Computed values

AgLaCuGa2 (I-4m2) | DFT (r2SCAN) | D_calc: 7.542 g/cm^3 | average nearest-neighbor distance ⟨d_NN⟩: 2.688 Å | lattice constant a: 4.428 Å | length of lattice vector c: 10.10 Å | average nearest-neighbor distance at the 4-coordinate Ag site: 2.560 Å
W2Mo (Cmcm) | optB88-vdW | density of electronic states g(E) within roughly 0.2 eV on either side of the Fermi level: 0.522 states/eV per atom
ZnCN2 (No. 166) | DFT (PBEsol) | electron effective mass m*: 0.69 m₀
CdNi2AuN (P4/mmm) | hybrid DFT (HSE06) | lowest zone-center optical phonon frequency (negative if imaginary): -133.6 cm⁻¹
Sc2InGaN4 (No. 160), ε_[0001] = +1.6%, uniaxial | SCAN+rVV10 | average volume per atom: 11.3 A^3/atom
Ti3Ni2Zn3 (P-62m), on the lattice of Ti3Ni2Au3 | PBEsol+DMFT | largest persistent d-electron local moment in the paramagnet: 0.281 μB | largest equal-time local magnetic moment of any d shell: 1.711 μB | quasiparticle mass enhancement: 1.251
HgZn3S3Se (No. 156) | DFT (PBEsol) | lowest zone-center optical phonon frequency (negative if imaginary): 29.04 cm⁻¹
Pb3GeO8 (No. 148) | MACE-MPA-0 (machine-learned potential) | Θ_D (elastic): 382.4 K
SrPdH6 (R-3m), -1.5% uniaxial strain along [0001] | hybrid DFT (HSE06) | calculated min. direct gap: 3.469 eV
Ta2NbRu (No. 225) | DFT (PBEsol) | ΔE_f: -0.27 eV/atom
Ca2TeH2 (I4/mmm) | PBEsol on HSE06 bands+SOC | μ_n (directional avg., T = 300 K): 84.08 cm² V⁻¹ s⁻¹ | basal-plane component of the electron mobility tensor at room temperature: 85.66 cm² V⁻¹ s⁻¹ | 300 K electron mobility along the crystallographic c-axis: 80.93 cm² V⁻¹ s⁻¹ | hole mobility μ_h at room temperature (averaged over directions): 17.51 cm² V⁻¹ s⁻¹ | basal-plane μ_p at room temperature: 26.07 cm² V⁻¹ s⁻¹ | hole mobility parallel to c at room temperature: 0.372 cm² V⁻¹ s⁻¹
Hg2OTe (I-42d) | SevenNet-l3i5 (machine-learned potential) (remark: doubtful: it relaxed to a cell whose proportions differ from the given one's by over 8%) | C44: 6.69 GPa | Poisson's ratio ν_H in the Hill approximation: 0.456 | longitudinal sound speed in the polycrystalline material: 2.776 km/s | transverse acoustic velocity v_T in polycrystalline form: 0.786 km/s | Θ_D (elastic): 90.63 K
InBPAs (No. 156) | DFT (LDA) | density of electronic states g(E) within roughly 0.2 eV on either side of the Fermi level: 0.089 states/eV per atom | G_VRH: 48.54 GPa | isotropic Young's modulus in the Voigt–Reuss–Hill (VRH) scheme: 123.1 GPa | C11: 139.9 GPa | C12: 51.52 GPa | C13: 46.86 GPa
ZnSiO3 (No. 38), cell parameters taken from ZnGeO3 | AM05+U | calculated min. direct gap: 3.141 eV
Ag4SSe (P4mm) | DFT (PBEsol) | C33: 27.72 GPa | C44: 1.88 GPa | Poisson's ratio ν_H in the Hill approximation: 0.342
wurtzite BP | DFT (PBEsol) (remark: without LO-TO splitting) | top zone-centre optical mode: 807 cm⁻¹; vs experiment: BP (zinc blende, F-43m): highest zone-centre phonon = 794 cm⁻¹ (300 K, Raman scattering)
La4S4TeSe (C2/m) | DFT (PBEsol) | calculated E_gap: 2.02 eV
ScInAlN3 (P3m1) | DFT (PBEsol) | ΔE_f: -1.01 eV/atom
BaSrZrNbO6 (No. 216) | DFT (r2SCAN) | average volume per atom: 14.0 A^3/atom
Y2Ni2Te (P-6m2) | DFT (LDA) | ΔE_f: -0.82 eV/atom
Ta4NbWC3 (No. 156) | MACE-MPA-0 (machine-learned potential) | C44: 77.55 GPa | Poisson's ratio ν_H in the Hill approximation: 0.326 | longitudinal sound speed in the polycrystalline material: 5.354 km/s | transverse acoustic velocity v_T in polycrystalline form: 2.724 km/s | Θ_D (elastic): 380.3 K
RbAu3Se2 (No. 164) | M06-2X | calculated E_gap: 4.76 eV
Sn3PtS3Se5 (P3m1) | vdW-DF2 | ΔE_f: -0.30 eV/atom
Mn2InP2 (No. 65), cell parameters taken from Mn2InB2 | BEEF-vdW | density of electronic states g(E) within roughly 0.2 eV on either side of the Fermi level: 0.550 states/eV per atom
TiIr3 (No. 194) | r2SCAN+SOC | ΔE_f: -0.72 eV/atom
YAgTiS4 (No. 74) | hybrid DFT (HSE06) | calculated E_gap: 0.78 eV
NiAs-type TiSe, +2% isotropic strain within the (11-20) plane | rVV10 | average volume per atom: 18.3 A^3/atom; vs experiment: unstrained TiSe (P63/mmc): volume = 17.06 Å³/atom (diffraction)
Co4PdPt3 (No. 139) | DFT (r2SCAN) | magnetic moment: 1.23 μB per atom
K2CaCd2Te4 (No. 12) | DFT (r2SCAN) (remark: without LO-TO splitting) | top zone-centre optical mode: 197 cm⁻¹
Ga3BP4 (Pmm2) | DFT (PBEsol) | longitudinal sound speed in the polycrystalline material: 6.755 km/s | transverse acoustic velocity v_T in polycrystalline form: 4.010 km/s | Θ_D (elastic): 507.6 K
Y2SbO2 (I4/mmm) | OFR2 | average volume per atom: 19.1 A^3/atom
TiWC (P31m) | DFT (r2SCAN) | density of electronic states g(E) within roughly 0.2 eV on either side of the Fermi level: 0.440 states/eV per atom